Computed values

Li3TaS4 (P-43m) was studied in HSE06, where its computed min. direct gap equals 4.49 eV.
TlI (No. 148) was studied in HSE06, where its computed min. direct gap equals 2.86 eV. In experiments on TlI (Cmcm), the band gap is 2.87 eV (single crystal, 2 K, polarised reflectance).
stannite Cu2CdSnSe4 (I-42m) was studied in HSE06, where its computed min. direct gap equals 0.61 eV. In experiments on Cu2CdSnSe4 (I-42m), the band gap is 0.96 eV (tetragonal).
Within HSE06, Rb2Hg(SeO3)2 (R-3m) is found to have a computed min. direct gap of 3.76 eV.
Within r2SCANh, AcTlSe2 (No. 166) is found to have a computed min. direct gap of 2.73 eV and a ρ_calc of 7.07 g/cm^3.
Within PBE+U, Fe2SiO4F (C2/c) is found to have a computed min. direct gap of 0.67 eV.
Within HSE06, Pr2O2Se (No. 164) (remark: 4f levels left out) is found to have a computed min. direct gap of 3.68 eV.
liberite (BeLi2SiO4) was studied in HSE06, where its computed min. direct gap equals 8.32 eV, its ρ_calc equals 2.72 g/cm^3 and its energy above the convex hull of competing phases equals -34 meV per atom. When BeLi2SiO4 (Pc) is measured, the density is 2.69 g/cm³ (liberite).
NiCuKF6 (No. 216) was studied in r2SCAN+U, where its computed min. direct gap equals 1.57 eV.
BeK6Si8 (No. 205) was studied in HSE06, where its computed min. direct gap equals 2.29 eV.
Within HSE06, NiZnO2 (No. 123) is found to have a computed min. direct gap of 3.23 eV.
Within HSE06, Zr2N2S (No. 194) is found to have a computed min. direct gap of 2.62 eV, a ρ_calc of 5.59 g/cm^3 and an energy above the convex hull of competing phases of -177 meV per atom.
CoRbCl3 (No. 221) was studied in HSE06, where its computed min. direct gap equals 3.96 eV and its ρ_calc equals 3.42 g/cm^3.
Within HSE06, TiNa2O3 (No. 9) is found to have a computed min. direct gap of 5.67 eV, a ρ_calc of 2.65 g/cm^3 and an energy above the convex hull of competing phases of 59 meV per atom. In experiments on TiNa2O3 (phase not stated), the density is 3.19 g/cm³.
Au2RbBr6Cl (No. 9) was studied in HSE06, where its computed min. direct gap equals 1.69 eV.
AgCsF3 (No. 140) was studied in HSE06, where its computed min. direct gap equals 1.99 eV.
Within HSE06, Ga2BaTe4 (No. 66) is found to have a computed min. direct gap of 1.41 eV.
Within HSE06, TaPdIn (F-43m) is found to have a computed min. direct gap of 0.64 eV.
Within HSE06, Sn2RbCsO3 (No. 166) is found to have a computed min. direct gap of 1.69 eV.
Within HSE06, GaCsCl4 (No. 11) is found to have a computed min. direct gap of 5.76 eV.
Within r²SCAN, TiMg2SiO6 (No. 146) is found to have a computed min. direct gap of 3.97 eV.
Within r²SCAN, YMoB4 (Pbam) is found to have a computed min. direct gap of 0.46 eV. In experiments on it, the band gap is 0.28 eV (resistivity vs temperature).
Within HSE06, NiSe6I2 (No. 2) is found to have a computed min. direct gap of 1.45 eV.
Within HSE06, Hf2Bi2S7 (No. 164) is found to have a computed min. direct gap of 1.91 eV.